Calculated properties

GGA-PBEsol gives a neutral vacant Sr site in tetragonal intermetallic SrRh2Ga2 (I4/mmm) (25-atom cell) a N(E) within ~0.4 eV of EF of 0.289 states/eV per atom.
GGA-PBEsol gives a neutral vacant Ge site in trigonal GeHgTe (P3m1) (27-atom cell, from the pure elements) a formation energy E_f of 0.41 eV.
GGA-PBEsol gives trigonal intermetallic Ti10Sn7 (P-31m) a N(E) within ~0.4 eV of EF of 0.886 states/eV per atom, a G_Hill of 58.17 GPa, an E_VRH of 149.6 GPa, a C11 of 205.7 GPa, a C12 of 84.06 GPa and a C13 of 62.19 GPa.
RS-DDH predicts that trigonal S8Se2Sn5 (P-3m1) has a calculated maximum gap around the Fermi energy of 1.612 eV and a calculated E_LUMO − E_HOMO of 1.612 eV. In the lab, SnS1.6Se0.4 (alloy, P-3m1) shows a band gap of 1.9 eV (300 K, piezoreflectance).
r²SCAN+D3(BJ) predicts that the (11-20) facet of trigonal intermetallic Ti2V4W3 (P-3m1) (8.7 Å film) has an electron work function of 4.74 eV.
r²SCAN+rVV10 gives the (10-10) surface of Ca3RhGa3Ge2 (P-62m) (17.8 Å film) a N(E) within ~0.2 eV of EF of 0.581 states/eV per atom.
r²SCAN+rVV10 gives the (100) facet of triclinic magnesium titanium oxide (MgTiO3) (P-1) (5.0 Å film) a surface energy per unit area of 0.90 J/m².
HSE gives the (110) surface of RaO (Fm-3m) (4.0 Å film) a mean nearest-neighbour (NN) spacing of 2.479 Å, a slab thickness between the outermost nuclei of 1.956 Å and a min. internuclear distance of 2.479 Å.
GGA-PBEsol predicts that a Sn-for-Ga substitution in tetragonal intermetallic Ir3Ga2Al (P4/mmm) (1 in 8) (remark: doubtful: the average over energy may be far from the value at the Fermi level itself, and can even change the other way) has a N(E) within ~0.4 eV of EF of 0.277 states/eV per atom.
GGA-PBEsol gives the (010) facet of monoclinic sodium cobalt nickel oxide (NaCoNi2O6) (C2/m) (12.5 Å film) a magnetic moment of 0.13 Bohr magnetons per atom.
MS2 predicts that cubic intermetallic Cs3KAu4 (Im-3m) has a mean atomic volume of 36.8 A^3/atom.
DFT-LDA predicts that N substituting for O in IrO2 (Pa-3) (1 in 16) has a N(E) within ~0.4 eV of EF of 0.558 states/eV per atom.
HSE gives the (100) surface of RbCaCl3 (P4/mbm) (11.1 Å film) a calculated band gap of 6.10 eV.
HSE predicts that rhombohedral indium aluminum arsenide (In5AlAs6) (R3) has a formation energy from the elements of -0.40 eV/atom.
MS-PBEl predicts that the (10-10) facet of trigonal intermetallic La2Fe3 (P-3m1) (3.5 Å film) has a N(E) within ~0.2 eV of EF of 0.418 states/eV per atom, a spin polarization ratio near the Fermi energy of -10.53 % and a maximum spin magnetic moment on a single atom of 2.315 μB.
PET-OMat-S (machine-learned potential) predicts that a neutral Mg-on-In antisite (site 1 of 3) in Mg4AgIn5 (P4/mmm) (40-atom cell, from the pure elements) (remark: doubtful: it relaxed to a cell whose proportions differ from the given one's by over 8%) has a formation energy E_f of 0.15 eV.
EV93 gives the (010) facet of orthorhombic intermetallic Rh3Zn2Al (Cmmm) (18.9 Å film) an electron work function of 4.25 eV.
HSE predicts that the (010) surface of Sc5BiTe4 (Immm) (8.8 Å film) has a N(E) within ~0.2 eV of EF of 0.445 states/eV per atom.
r²SCAN gives a neutral Ca-on-Pt antisite (4-fold site) in Ca2Pt3CuAl4 (P-4m2) (30-atom cell) a N(E) within ~0.4 eV of EF of 0.466 states/eV per atom.
r²SCAN+D3(BJ) predicts that monoclinic ReS6Se2Sn2W (Cm) has a crystallographic density Dx of 6.244 g cm⁻³, a mean nearest-neighbour (NN) spacing of 2.449 Å, a lattice parameter a of 24.76 Å, a unit cell dimension b of 3.359 Å, a lattice parameter c of 6.309 Å and a β angle of the conventional unit cell of 103.9 °.
GGA-PBEsol predicts that a neutral Cr-on-Si antisite defect in tetragonal chromium manganese silicide (Cr5MnSi2) (P-4m2) (32-atom cell, from the pure elements) has a formation energy E_f of 2.23 eV.
r²SCANh gives Ga substituting for Pd in BaPdCl4 (Pbcn) (1 in 4) a calculated E_LUMO − E_HOMO of 1.287 eV, a total magnetic moment per cell of 1 μB and a maximum spin magnetic moment on a single atom of 0.745 μB.
GGA-PBEsol gives the (100) surface of LaBi3 (I4/mmm) (4.7 Å film) a N(E) within ~0.2 eV of EF of 0.655 states/eV per atom.
HISS gives a (010) slab of intermetallic Ru2CuAl3 (about 12 Å thick ({110} on the underlying cubic axes)) an electron work function of 4.77 eV.
HSE12s gives the (11-20) facet of rhombohedral intermetallic Sc4PtNi3 (R-3m) (6.7 Å film) an electron work function of 3.58 eV.
GGA-PBEsol gives tetragonal intermetallic Zr3Au2In (P4/mmm) a B0 of 126 GPa.
DFT-LDA predicts that a neutral vacant Ca site in trigonal barium calcium phosphide (BaCa2P2) (P-3m1) (45-atom cell) has a total magnetic moment per cell of 2 μB and a maximum spin magnetic moment on a single atom of 0.155 μB.
GGA-PBEsol predicts that a neutral vacant As site (site 5 of 7) in orthorhombic indium gallium aluminum arsenide (In3GaAl3As7) (Imm2) (28-atom cell) has an average outward displacement of the defect's nearest neighbors of -0.187 Å and a largest host-atom relaxation distance of 0.775 Å.
r²SCAN predicts that a F-for-O substitution (next to 2 Mn and 1 Pd) in a sheet of manganese palladium oxide (MnPdO4) (1 in 24) (remark: not the ground state) has a lattice parameter a of 2.939 Å, a unit cell dimension b of 5.158 Å, a geometric thickness (center to center of the outermost atoms) of 2.198 Å, a doped-site bond distance d_avg, averaged over the 3 nearest neighbours of 2.122 Å and a relative change in area per atom of 0.803 %.
HSE gives the (0001) facet of trigonal intermetallic WCuAl (P3112) (6.4 Å film) an electron work function of 4.57 eV.
DFT-LDA predicts that the (001) surface of RbAgS3 (C2/c) (10.5 Å film) has an IP of 4.55 eV.
GGA-PBEsol gives SnGe3RuP4 (P1) a formation energy from the elements of -0.21 eV/atom.